Simulation summary

r2SCAN+rVV10 run on GeH (space group P-3m1, No. 164), with the lattice vectors of SiH finished: Voigt–Reuss–Hill shear modulus = 21.98 GPa, E_VRH = 53.93 GPa, elastic constant C11 = 134.9 GPa, elastic constant C12 = 43.18 GPa, elastic constant C13 = 11.90 GPa, elastic constant C33 = 19.41 GPa
EAM (force field) run on Au (space group Fm-3m) finished: Voigt–Reuss–Hill shear modulus = 27.53 GPa, E_VRH = 78.30 GPa, elastic constant C11 = 186.5 GPa, elastic constant C12 = 157.5 GPa, elastic constant C44 = 42.21 GPa; vs measured: shear modulus 29.27 GPa (single crystal, 0 K, Hill average of measured single-crystal constants), Young's modulus 80 GPa, C11 186 GPa (fcc), C12 157 GPa (single crystal, 298 K, adiabatic), C44 42.4 GPa (cubic, 298 K)
PBEsol run on SnSiGe2 (space group P-4m2, No. 115) finished: Voigt–Reuss–Hill shear modulus = 40.03 GPa, E_VRH = 99.46 GPa, elastic constant C11 = 122.0 GPa, elastic constant C12 = 27.45 GPa, elastic constant C13 = 43.96 GPa, elastic constant C33 = 104.0 GPa
PET-MAD-S 1.6 (machine-learned potential) run on TaNb6C7 (space group R-3m) finished: Voigt–Reuss–Hill shear modulus = 118.0 GPa, E_VRH = 301.2 GPa, elastic constant C11 = 374.9 GPa, elastic constant C12 = 124.3 GPa, elastic constant C13 = 174.1 GPa, elastic constant C33 = 327.5 GPa
EAM (force field) run on Co2PtCu4 (space group R3m, No. 160) finished: Voigt–Reuss–Hill shear modulus = 47.25 GPa, E_VRH = 128.0 GPa, elastic constant C11 = 229.0 GPa, elastic constant C12 = 116.2 GPa, elastic constant C13 = 94.29 GPa, elastic constant C33 = 256.4 GPa
PET-OMat-S (machine-learned potential) run on Fe5B2Ge (space group I4/mcm, No. 140) finished: Voigt–Reuss–Hill shear modulus = 94.39 GPa, E_VRH = 239.2 GPa, elastic constant C11 = 309.4 GPa, elastic constant C12 = 131.1 GPa, elastic constant C13 = 121.1 GPa, elastic constant C33 = 207.5 GPa
PET-OMat-S (machine-learned potential) run on InGaNAs (space group P3m1, No. 156) finished: Voigt–Reuss–Hill shear modulus = 36.00 GPa, E_VRH = 93.78 GPa, elastic constant C11 = 142.9 GPa, elastic constant C12 = 52.61 GPa, elastic constant C13 = 38.60 GPa, elastic constant C33 = 166.5 GPa
MACE-MPA-0 (machine-learned potential) run on CoIrAgCu (space group P3m1, No. 156) finished: Voigt–Reuss–Hill shear modulus = 56.88 GPa, E_VRH = 151.6 GPa, elastic constant C11 = 287.3 GPa, elastic constant C12 = 142.3 GPa, elastic constant C13 = 78.74 GPa, elastic constant C33 = 217.5 GPa
r2SCAN run on half-Heusler ScAuSn finished: Voigt–Reuss–Hill shear modulus = 51.10 GPa, E_VRH = 131.2 GPa, elastic constant C11 = 152.1 GPa, elastic constant C12 = 75.51 GPa, elastic constant C44 = 62.02 GPa
PET-OMat-S+D3(BJ) (machine-learned potential) run on InGa2Sb3 (space group P3m1, No. 156) finished: Voigt–Reuss–Hill shear modulus = 23.13 GPa, E_VRH = 59.37 GPa, elastic constant C11 = 80.54 GPa, elastic constant C12 = 30.21 GPa, elastic constant C13 = 25.33 GPa, elastic constant C33 = 88.76 GPa
CHGNet 0.3.0 (machine-learned potential) run on MgHgSe2 (space group P-4m2, No. 115), with the lattice vectors of CdHgSe2 finished: Voigt–Reuss–Hill shear modulus = 4.69 GPa, E_VRH = 13.48 GPa, elastic constant C11 = 47.52 GPa, elastic constant C12 = 30.63 GPa, elastic constant C13 = 32.05 GPa, elastic constant C33 = 37.14 GPa
PET-OMat-S (machine-learned potential) run on Sn4S5Se3 (space group Cm, No. 8) finished: Voigt–Reuss–Hill shear modulus = 24.28 GPa, E_VRH = 59.00 GPa, Poisson's ratio (Hill) = 0.215, isotropic aggregate V_P = 3.766 km/s, polycrystalline transverse sound velocity = 2.269 km/s, Debye temperature (elastic) = 253.5 K